DFT results

Compound	Space group	System	Functional	Volume [Å³/atom]	lab value
cubic YInCs$_2$Br$_6$	Fm$\bar{3}$m	-	PBE+SOC	43	-
orthorhombic NiCoGeSi	Pmc2$_1$	-	PBEsol	12	-
MnP-type iron monoarsenide	-	ε$_{biax}$ = +0.8% in the (001) plane	MACE-MPA-0 (machine-learned potential)	13	unstrained FeAs (Pnma): volume 13.82 Å³/atom (diffraction)
Hf2ZrTiO8	P-42m	+1.5% uniaxial strain along [100]	PBEsol	11	-
Mg₄SSeTe₂	Amm2, No. 38	-	PET-MAD-S 1.6+D3(BJ) (machine-learned potential)	28	-
antifluorite dipotassium selenide	Fm$\bar{3}$m	-	r2SCAN	38	volume 37.69 Å³/atom (diffraction)
trigonal Ge$_2$As$_2$Te$_5$	P$\bar{3}$m1	-	rev-vdW-DF2	28	-
hexagonal ordered Mg$_{0.5}$Zn$_{0.5}$	P6$_3$/mmc	+2.4% axial strain in the [0001] direction	MACE-MPA-0 (machine-learned potential)	18	-
trigonal ordered ZnS$_{0.5}$Te$_{0.5}$	P3m1	-	PBEsol	23	-
orthorhombic HfTaTi$_2$Si$_4$	Pmmm	ε$_{biax}$ = -1% in the (001) plane	PET-MAD-S 1.6 (machine-learned potential)	15	-
tetragonal SnSrN$_2$	P4/nmm	-	AM05	17	-
orthorhombic MnTiSi$_2$	Pmn2$_1$	-	PBEsol	13	-